* Ni2CuB [C2/m]: r2SCAN volume 10 Å³/atom
* Al₄Cu₇Ga [P1̄]: r2SCAN calculated band gap 0.0 eV
* KSe₄Sn₂ [Cm]: r2SCAN magnetic moment 0.0 μB/atom
* Ba17Ca9MnO27 [P3m1]: PBE0 density 5.32 g/cm³, energy above competing phases 102 meV/atom
* orthorhombic perovskite yttrium indium oxide: r2SCAN magnetic moment 0.0 μB/atom
* (111)-oriented Al₃LaO₇Sr surface [Cmm2]: r2SCAN surface energy 1.4 J/m2
* Sr2Pt7AlAs3 [I-4m2]: PBEsol shear modulus 43 GPa, Young's modulus 116 GPa
* Ag₈F₂₈Ga₄Mg₃Rh [P1]: r2SCAN formation energy -2.4 eV/atom
* Al₄Ba₃Zn [Pmmn]: r2SCAN volume 31 Å³/atom
* Cd₄O₅Zn [R3m]: HSEsol calculated band gap 1.0 eV [observed: Cd0.8Zn0.2O (alloy, Fm-3m): optical gap 2.52 eV (film, Optical gap)]
* (112)-oriented B₂FeW₂ surface [Immm]: r2SCAN surface energy 3.1 J/m2
* Ga₂InN₃ [P6₃mc]: r2SCAN formation energy -0.4 eV/atom